DFT results

HgTl2SiSe4 (I-42m) by PBEsol+U (remark: doubtful: the gap is so narrow that the bands may be crossed or inverted) -> calculated direct band gap 0.037 eV
BeCa2O3 (Imm2) by HSE06 -> calculated direct band gap 4.350 eV
SbTaO4 (I41/a) by r2SCAN+D3(BJ) -> calculated direct band gap 2.951 eV [observed: SbTaO4 (Pna21): band gap 3.7 eV (powder, diffuse reflectance)]
TiZr2Zn3N6 (C2/m) by HSEsol+SOC -> calculated direct band gap 2.357 eV
As4S7 (P-1) by r2SCAN+D3(BJ) -> calculated direct band gap 0.467 eV
ScBa2SbO6 (Fm-3m) by HISS+SOC -> calculated direct band gap 6.764 eV [observed: band gap 4.2 eV (powder, diffuse reflectance)]
ZnRa2F6 (P-3m1), in the unit cell of Ba2ZnF6 by PBEsol -> calculated direct band gap 5.699 eV
beta-V2O5 (P21/m) by r²SCAN -> calculated direct band gap 2.116 eV [observed: V2O5 (Pmmn): smallest direct gap 2.3 eV (powder, diffuse reflectance)]
Rb3SbTe3 (R3m), in the unit cell of Cs3SbTe3 by r²SCAN -> calculated direct band gap 1.427 eV
MgZnTe2 (I-42d), -1% biaxial strain in the (110) plane by HSE06 -> calculated direct band gap 2.712 eV, E(ε) − E(0) 1.431 meV/atom, mean in-plane stress σ∥ (positive = tensile) -0.732 GPa
LiHfIrGe (F-43m) by HSE06 -> calculated direct band gap 2.374 eV
wurtzite ZnTe (P63mc), +3% biaxial strain in the (11-20) plane by WC -> calculated direct band gap 0.860 eV [observed: ZnTe (P63mc): band gap 2.3 eV (nanostructure, micro-photoluminescence of single nanowires at room temperature)]